At the Stillinger-Weber (force field) level, Hg4SSe3 in Amm2, #38 (uniaxial strain ∥ [010]: -4.5%) shows a V/N of 29.0 Å3/atom. At the r²SCAN level, wurtzite beryllium selenide in P63mc, #186 (+1.5% (11-20) biaxial strain) shows an out-of-plane strain ε_⊥ for the (11-20) orientation of -0.665 %. At the r²SCAN level, LuScO2 in R-3m shows an isotropic shear modulus μ (Hill approximation) of 61.30 GPa, an isotropic Young's modulus in the Voigt–Reuss–Hill (VRH) scheme of 159.1 GPa, a C11 of 194.7 GPa, a C12 of 70.58 GPa, a C13 of 97.25 GPa and a C33 of 291.9 GPa. At the r2SCAN+D3(BJ) level, Al2SnTe in I-42d, #122 shows a V/N of 29.9 Å3/atom. According to LAK, RuW3 in Pm-3n, #223 (remark: doubtful: the pseudopotential, basis or grid may have caused an error) has a V/N of 15.7 Å3/atom. According to LDA+U, NiSnF6 in R-3 (at 10 GPa) has a largest atomic spin magnetic moment of 1.827 μ_B. In experiments on Na2Te (Fm-3m), the volume is 32.60 Å³/atom (diffraction). At the GGA-PBEsol level, sodium telluride in P4/nmm, #129 shows a V/N of 29.3 Å3/atom. At the r²SCAN level, AlAu4 in I4/m, #87 shows a ΔE_f of -0.19 eV atom⁻¹. According to r²SCAN, FeNiSi2 in P4/mmm (remark: without LO-TO splitting) has a top zone-centre optical mode of 368 1/cm. According to r²SCAN, AgMgO4V in I-4, #82 has an electron band mass of 1.39 m0. At the r²SCAN level, F6HgRbSc in P312, #149 shows a V/N of 19.2 Å3/atom. At the LAK level, CdLa in Cmcm, #63 shows a density of electronic states g(E) within roughly 0.2 eV on either side of the Fermi level of 1.017 states/eV per atom and a ⟨v_F⟩ of 3.461 10⁵ m/s.